DFT-PBEsol run on BVO4 in I-4, +1.6% uniaxial strain along [110], other dimensions held finished: lowest optical phonon frequency at Γ (imaginary shown as negative) = 61.61 cm-1, average ε_∞ = 3.535, directionally averaged long-wavelength refractive index = 1.880
DFT-r2SCAN run on WMo3Te8 in Pmm2 (remark: doubtful) finished: electron effective mass m* = 0.54 m₀
DFT-PBEsol run on Mg2TiSiO6 in R3, +2.4% uniaxial strain along [11-20] finished: E_strain = 5.058 meV atom⁻¹, stress along the uniaxial loading direction (positive for tension) = 7.565 GPa
DFT-PBE run on triclinic magnesium pyroborate finished: volume = 9.8 A^3/atom; vs experiment: volume 9.52 Å³/atom (296 K, diffraction)
DFT-PBE run on HfNbO4 in I41/amd finished: mass per unit volume = 8.681 g/cm³, mean distance to the closest neighbouring atom = 2.178 angstrom, unit-cell parameter a = 5.037 angstrom, unit cell dimension c = 10.12 angstrom, ⟨d⟩ from the Nb site to its 8 NNs = 2.175 angstrom
DFT-PBE run on SrVO3 in Pm-3m, on the lattice of SrMoO3 finished: mean distance to the closest neighbouring atom = 2.164 angstrom, ⟨d⟩ from the V site to its 6 NNs = 1.998 angstrom
DFT-PBEsol run on TiGeO4 in Cmmm, +0.5% biaxial strain in the (010) plane (remark: without LO-TO splitting) finished: highest phonon wavenumber at q = 0 (without LO–TO splitting) = 791 cm-1
PBE0 run on CCoTS in Fmm2, +3% uniaxial strain along [010] finished: largest on-site spin moment = 2.417 Bohr magnetons
DFT-r2SCAN run on tantalum mononitride in I41md finished: electron effective mass m* = 0.47 m₀
rSCAN run on B1 zirconium mononitride finished: C44 = 126.7 GPa, Poisson's ratio ν_H in the Hill approximation = 0.250, longitudinal sound velocity v_l (polycrystalline) = 8.119 km s⁻¹, v_t (polycrystal) = 4.689 km s⁻¹, Θ_D (elastic) = 676.6 K; vs experiment: C44 138 GPa (rock salt), Poisson's ratio 0.25, Debye temperature 515 K (B1, calorimetric, computed per mole of metal atoms only, low-temperature specific heat)
DFT (LDA) run on Mo2V2S7Se in Pm, -3% uniaxial strain along [001] finished: density of states N(E) averaged over approximately E_F ± 0.4 eV = 0.405 states/eV per atom, largest on-site spin moment = 0.000 Bohr magnetons, DOS spin polarization near E_F = -16.10 %
DFT-PBEsol run on ScZrRu3Ni3 in P-4m2, at 7.5 GPa finished: ΔV/V = -3.357 %
RPBE run on beta-Ge3N4 in P63/m (remark: doubtful: it includes the strain energy of another functional's geometry) finished: total energy with respect to the I-43d structure = -59.37 meV atom⁻¹
MS2 run on Cu2Ga2S3Se in Pc (remark: doubtful: it includes the strain energy of another functional's geometry) finished: energy measured from that of the C2 ordering with an unlike-pair fraction of 50% = 0.715 meV atom⁻¹
DFT-PBE run on Pb3Zn2SeTe4 in C2/m, +1.6% uniaxial strain along [100] finished: theoretical VBM–CBM gap = 0.38 eV
GFN1-xTB (tight binding) run on rutile (titania), at 2.5 GPa finished: volume = 9.1 A^3/atom; vs experiment: TiO2 (P42/mnm) at ambient pressure: volume 10.41 Å³/atom (diffraction)
PW91 run on Ga3AlP4 in Pmm2 finished: volume = 21.1 A^3/atom
MACE-MPA-0 (machine-learned potential) run on Ca2CoAg in P4/mmm finished: B_0 = 39 GPa
DFT-PBEsol run on InGaSb2 in P3m1 finished: mass per unit volume = 5.627 g/cm³, mean distance to the closest neighbouring atom = 2.698 angstrom, unit-cell parameter a = 4.452 angstrom, unit cell dimension c = 7.359 angstrom, ⟨d⟩ from the Ga site to its 4 NNs = 2.690 angstrom
DFT-PBEsol run on O3-type sodium cobalt oxide, -4.5% uniaxial strain along [0001] (remark: doubtful) finished: theoretical E_g^dir = 0.964 eV
DFT-r2SCAN run on MnCoPt3Ni3 in P-4m2, -2.25% biaxial strain in the (001) plane finished: total magnetic moment per atom = 0.18 μ_B/atom
AM05 run on Al4P3As in Amm2 finished: heat of formation = -0.50 eV atom⁻¹
AM05 run on Ge3In2O6 in I4/mmm finished: harmonic average of the effective mass of holes over crystal directions = 1.065 m₀
rev-vdW-DF2 run on Ge3Bi2Te6 in R3m finished: unit-cell parameter a = 4.278 angstrom, unit cell dimension c = 63.89 angstrom, mass per unit volume = 6.893 g/cm³, mean distance to the closest neighbouring atom = 2.962 angstrom, shortest Te nearest-neighbour distance = 2.840 angstrom, maximum distance from Te to its first-shell neighbors = 3.275 angstrom; vs experiment: a = 4.21, c = 61 Å (diffraction), density 7.15 g/cm³ (directly measured density)
SevenNet-0 (machine-learned potential) run on LaBO3 in Pnma, at 6 GPa (remark: without LO-TO splitting) finished: highest phonon wavenumber at q = 0 (without LO–TO splitting) = 1355 cm-1
DFT-PBE run on TiYAl2O6 in P4/mmm finished: volume = 9.9 A^3/atom
DFT (LDA) run on ZrTaCSi in R3m finished: density of states N(E) averaged over approximately E_F ± 0.2 eV = 0.643 states/eV per atom, Fermi velocity averaged over the Fermi surface = 3.976 10⁵ m/s
DFT-PBEsol run on FeCoPdAu in Pmmm finished: volume = 13.5 A^3/atom
DFT (LDA) run on GeSi4C5 in R3m finished: volume = 11.2 A^3/atom
HSE06+D3(BJ) run on CdZnSeTe in P3m1, -3% uniaxial strain along [1-100] finished: theoretical E_g^dir = 1.451 eV
DFT-PBEsol run on awaruite (FeNi3) finished: volume = 10.6 A^3/atom; vs experiment: volume 11.14 Å³/atom (diffraction)
PET-OMAD-S (machine-learned potential) run on cooperite (platinum monosulfide), +1.5% biaxial strain in the (100) plane, other dimensions held finished: lowest optical phonon frequency at Γ (imaginary shown as negative) = 98.04 cm-1